DFT results

[DFT-r2SCAN] Cr₂VC (space group Cmcm): average volume per atom = 9.9 Å^3/atom
[r²SCAN+U+rVV10] vanadium pentoxide (space group P2₁/m), spin-restricted: average volume per atom = 12.9 Å^3/atom; vs measured: V2O5 (Pmmn): volume = 12.91 Å³/atom (diffraction)
[DFT-r2SCAN] CrV₃Zr₄As₄ (space group P4/mmm): formation enthalpy = -0.93 eV atom⁻¹
[DFT-r2SCAN] Al₂Ni₂ScSi (space group P6̄2m): average volume per atom = 14.2 Å^3/atom
[DFT-r2SCAN] Ir2Zn3Sn5 (space group P3): average volume per atom = 21.9 Å^3/atom
[DFT-r2SCAN] Co₂₁Re₂B₆ (space group Fm3̄m): average volume per atom = 9.6 Å^3/atom; vs measured: volume = 10.02 Å³/atom (diffraction)
[r²SCAN+U] Hf₂InFeO₆ (space group Pca2₁): average volume per atom = 12.6 Å^3/atom
[r²SCAN+rVV10] BiLaO₂ (space group P1̄): crystallographic density Dx = 7.89 g/cm^3, energy relative to competing phases = 49 meV/atom, atomization energy per atom = 5.70 eV atom⁻¹, electronic DOS g(EF) = 0.14 per eV per atom